DFT results

[PBEsol] BAl7N8 (P3m1): formation enthalpy = -1.37 eV per atom
[PBEsol] Pb3Si3CGe5 (P3m1), lattice fixed to that of Sn3Si3CGe5: mean nearest-neighbour (NN) spacing = 2.361 Å, mean first-shell distance at the Pb site = 2.501 Å
[PET-OMat-S (machine-learned potential)] RuCoNi2Si8 (Cmmm), +2.25% biaxial strain in the (001) plane, other dimensions held: strain-induced change in total energy = 13.99 meV/atom, average in-plane stress (tensile positive) = 6.841 GPa
[GFN1-xTB (tight binding)] Ag (silver), 6 GPa: volume per atom = 18.1 Å3/atom [expt.: Ag (Fm-3m) at ambient pressure: volume 16.87 Å³/atom (diffraction)]